Simulation summary

Within DFT (PBEsol), an ultrathin sheet of TiHf4Se10 is found to have a VBM depth below vacuum of 5.3 eV.
Within SevenNet-l3i5 (machine-learned potential), W2CaBaS6 [P4/mmm] is found to have a volume per atom of 22 A^3/atom.
Within SevenNet-l3i5 (machine-learned potential), AgAsSe2 [R-3m] (at 1.5 GPa) is found to have a volume per atom of 21 A^3/atom. When AgAsSe2 (R-3m) at ambient pressure is measured, the volume is 22.54 Å³/atom (diffraction).
VAl [P-6m2] was studied in r2SCAN meta-GGA, where its DOS within ~0.2 eV of EF equals 0.551 states/eV per atom.
Within DFT-LDA, ZrHf2S5Te [P3m1] (+0.8% biaxial strain in the (0001) plane) is found to have a DOS within ~0.2 eV of EF of 0.153 states/eV per atom.
Within MACE-MPA-0 (machine-learned potential), Fe3Co4Mn5 [Pmmm] is found to have a lowest ω_opt(Γ) (< 0 if imaginary) of 97.43 1/cm.
Zr3HfO8 [C2/m] (at 8 GPa) was studied in r2SCAN meta-GGA, where its volume per atom equals 11 A^3/atom.
YSbO4 [I4_1/amd] was studied in HSE06@PBE, where its calculated direct band gap equals 4.344 eV.
An ultrathin sheet of CuLiBr2 (-0.5% uniaxial strain in its plane, at right angles to a shortest lattice vector) was studied in DFT (PBE) (remark: doubtful), where its transverse in-plane strain ε_trans equals 0.031 %.
CdZnO2 [P3m1] (+2.4% biaxial strain in the (0001) plane, other dimensions held) was studied in DFT (PBE) (remark: doubtful: the gap is so narrow that the bands may be crossed or inverted), where its calculated band gap Eg equals 0.1 eV.
Within revTPSS, VZrSi2 [Pmc2_1] (on the lattice of ZrTiSi2) is found to have a DOS within ~0.2 eV of EF of 0.664 states/eV per atom.
Within PET-OMat-S (machine-learned potential), cristobalite-type germanium oxide [P4_12_12] (+2.4% biaxial strain in the (001) plane) is found to have a lowest ω_opt(Γ) (< 0 if imaginary) of 52.39 1/cm.